Simulation summary

1. TlReO4 in I41/a: G0W0 with spin-orbit coupling calculated electronic band gap 4.98 eV
2. CsSnCl3 in R3c: r2SCAN+rVV10 volume 33.6 Å^3/atom [experiment: CsSnCl3 (Pm-3m): volume 33.35 Å³/atom (diffraction)]
3. LiZn2GaO4 in Pmn21: hybrid DFT (HSE06) net magnetization 0.00 Bohr magnetons per atom
4. ZnGa2O4 spinel, temperature: 300: self-consistent phonons (a learned potential corrected by r2SCAN, on DFT's structure as the potential relaxed it when warm) minimum static SCPH frequency in the supercell at 300 K with a machine-learned potential corrected to r2SCAN 89 cm⁻¹, static frequency of the softest cell-doubling mode at 300 K (SCPH, r2SCAN-corrected potential) 89 cm⁻¹, lowest static optical phonon frequency at Γ (SCPH, r²SCAN-corrected potential, 300 K) 130 cm⁻¹, σ^A (300 K, SCPH, r²SCAN-corrected ML potential) 0.23, mean atomic volume at 300 K by SCPH with an r²SCAN-corrected machine-learned force field 10.42 Å^3/atom, vibrational free energy at 300 K from SCPH with an r2SCAN-corrected potential 46.6 meV per atom